First-principles data

Q: What does r2SCAN meta-GGA give for Y<sub>2</sub>Pd<sub>2</sub>In (space group P4/mbm, #127)?
A: The lattice parameter a is 7.742 Å and the c is 3.666 Å.

Q: What does DFT (PBEsol) give for a BaScAuTe<sub>3</sub>(001) slab (space group P2<sub>1</sub>/m, #11) (t<sub>film</sub> = 9.6 Å)?
A: The E<sub>vac</sub> − E<sub>CBM</sub> is 4.21 eV.

Q: What does HSE06 hybrid DFT give for Na substituting for Zn in ilmenite-type ZnTiO3 (space group R-3) (1 in 8)?
A: The calculated widest gap in the density of states around E<sub>F</sub> is 4.777 eV.
Measurements on undoped ZnTiO3 (R-3) find a band gap of 3.1 eV.

Task: estimate the r2SCAN meta-GGA result for a lead-for-antimony substitution in BaSbAs<sub>2</sub> (space group C2/m, #12) (substituted fraction x = 1/8).
Answer: lattice parameter a 10.41 Å, unit-cell parameter b 7.998 Å, c 6.321 Å, average distance from the dopant site to its 3 nearest neighbors 2.837 Å and volume change per atom 0.027 %

Task: estimate the HSE06 hybrid DFT result for a gold-for-aluminum substitution in chalcopyrite CuAlS<sub>2</sub> (space group I-42d, #122) (substituted fraction x = 1/8) (remark: doubtful: it includes the strain energy of another functional's geometry).
Answer: energy of substitution 4.67 eV

Q: What does HSE06 hybrid DFT give for Cu<sub>3</sub>Ga<sub>3</sub>S<sub>2</sub>O<sub>4</sub> (space group P-1, #2)?
A: The calculated energy band gap is 2.67 eV.

Task: estimate the DFT (PBEsol) result for Ta4Nb4Mo (space group I4/mmm).
Answer: average DOS within approximately ±0.2 eV of the Fermi level 1.214 states/eV per atom, G<sub>VRH</sub> 50.21 GPa, VRH-averaged elastic modulus E 139.2 GPa, second-order elastic constant C<sub>11</sub> 301.7 GPa, second-order elastic constant C<sub>12</sub> 155.8 GPa and second-order elastic constant C<sub>13</sub> 151.6 GPa

Q: What does r²SCAN+D3(BJ) give for a Heusler TiCu<sub>2</sub>Al(110) slab (t<sub>film</sub> = 4.2 Å)?
A: The surface energy is 2.31 J/m^2.

Q: What does HSE06 hybrid DFT give for a lead-for-gallium substitution in AgCd<sub>2</sub>GaS<sub>4</sub> (space group Pmn2<sub>1</sub>, #31) (substituted fraction x = 1/4)?
A: The calculated widest gap in the density of states around E<sub>F</sub> is 0.695 eV, the calculated electronic gap between occupied and empty levels is 0.504 eV, the net magnetic moment of the simulation cell (spin only) is 1 μ_B and the maximum site-projected spin moment is 0.178 μ_B.
As measured, undoped AgCd2GaS4 (Pmn21) has a band gap of 2.28 eV (single crystal, 297 K, optical absorption edge).

Task: estimate the DFT (PBEsol) result for a nickel-for-cobalt substitution (site 4 of 4) in Mo<sub>2</sub>Ru<sub>3</sub>Co<sub>2</sub> (space group P3m1, #156) (Ni doping level: 25%).
Answer: average DOS within approximately ±0.4 eV of the Fermi level 1.078 states/eV per atom, spin polarisation of the electronic states near the Fermi level -9.70 %, net magnetic moment of the simulation cell (spin only) 3.537 μ_B and maximum site-projected spin moment 1.625 μ_B

Task: estimate the r²SCAN+D3(BJ) result for Sc5Ag4Zn (space group P4/mmm).
Answer: average DOS within approximately ±0.2 eV of the Fermi level 0.710 states/eV per atom

Q: What does HISS give for a neutral missing nickel atom (next to 4 Si) in PtNi<sub>3</sub>Si<sub>5</sub> (space group P3m1, #156) (36-atom simulation cell)?
A: The average DOS within approximately ±0.4 eV of the Fermi level is 0.205 states/eV per atom.